With EV93, we obtain for RbClF (space group I4/mmm) a relative permittivity ε$_{r}$ (electronic contribution, averaged over directions) of 2.544, a direction-averaged n(0) of 1.595 and an extraordinary minus ordinary refractive index of 0.451.

Calculations on SnVTe4 (space group P-6m2) with DFT-HSE06 yield a net magnetic moment μ of 0.2 μB per atom.

With DFT-PBEsol, we obtain for Nb$_{6}$C$_{3}$N (space group R3, #146) a resistivity ρ at 300 K of 71 μΩ·cm.

With DFT-PBEsol, we obtain for ordered In$_{0.5}$Ga$_{0.5}$N (space group R-3m, #166) (remark: without LO-TO splitting) an ω$_{max}$(Γ) of 562 cm^-1.

With DFT-PBEsol, we obtain for Sc$_{3}$In$_{3}$ZrSe$_{8}$ (space group R-3m, #166) (remark: without LO-TO splitting) an ω$_{max}$(Γ) of 272 cm^-1.

Calculations on wolframite-type InVO4 (space group P2/c) (+3% biaxial strain in the (001) plane) with DD-RSH-CAM yield a calculated lowest direct bandgap of 3.960 eV.

With DFT-PBEsol, we obtain for La$_{4}$PAsSb$_{2}$ (space group P2/m, #10) (+1% [001] uniaxial strain, lateral dimensions fixed) a DOS near E$_{F}$ (about ±0.2 eV) of 0.150 states/eV per atom, an E$_{strain}$ of 1.069 meV per atom and a stress along the uniaxial loading direction (positive for tension) of 1.096 GPa.

Calculations on CdAg$_{2}$SnTe$_{4}$ (space group I-42m, #121) with DFT (LDA) (remark: doubtful: it includes the strain energy of another functional's geometry) yield an E$_{form}$ of -0.1 eV atom⁻¹.

With PET-MAD-S 1.6 (machine-learned potential), we obtain for B2 cobalt monoaluminide (space group Pm-3m, #221) (+3.6% [110]/[001] shear strain) a lowest ω$_{opt}$(Γ) (< 0 if imaginary) of 330.2 cm^-1.

Calculations on GaAs (gallium(III) arsenide) (space group P4$_{2}$/mnm, #136) ((001) in-plane biaxial strain of +3.6%) with AM05 yield a cell volume per atom of 25 Å^3/atom. Experiment gives unstrained GaAs (F-43m) a volume of 22.59 Å³/atom (diffraction).

Calculations on AlB2-type titanium diboride (-2.25% [11-20] uniaxial strain, lateral dimensions fixed) with r2SCAN+rVV10 yield a DOS near E$_{F}$ (about ±0.2 eV) of 0.127 states/eV per atom, an E$_{strain}$ of 9.786 meV per atom and a stress along the uniaxial loading direction (positive for tension) of -16.40 GPa.

With HSE06+D3(BJ), we obtain for Zr$_{2}$SSe$_{2}$Te (space group Cm, #8) (-1% [010] uniaxial strain) a DOS near E$_{F}$ (about ±0.2 eV) of 0.053 states/eV per atom, an E$_{strain}$ of 0.865 meV per atom and a stress along the uniaxial loading direction (positive for tension) of -1.071 GPa.

Calculations on BaSrPtZn (space group R3m, #160) with DFT-r2SCAN yield a DOS near E$_{F}$ (about ±0.2 eV) of 0.597 states/eV per atom, an unscreened plasma energy averaged over polarisation directions of 2.681 eV, a free-carrier plasma energy in the ab plane of 2.667 eV, a c-axis unscreened plasma energy of 2.708 eV, an orientationally averaged ρλ figure of merit of 32.11 10⁻¹⁶ Ω m² and a ρ$_{0λ}$ within the basal plane of 32.25 10⁻¹⁶ Ω m².

Calculations on BaAg$_{3}$Pb (space group I4mm, #107) with DFT (LDA) yield an E$_{form}$ of -0.2 eV atom⁻¹.

With DFT-r2SCAN, we obtain for Mg$_{6}$SSe$_{2}$Te$_{3}$ (space group Pm, #6) a cell volume per atom of 29 Å^3/atom.

With PBEsol+DMFT, we obtain for Rh2PtAl3 (space group P4/mmm) a long-time d-shell moment in the paramagnet (maximum over sites) of 0.080 Bohr magnetons, a largest instantaneous d-shell moment m$_{inst}$ of 1.113 Bohr magnetons and a quasiparticle mass enhancement 1/Z of 1.075.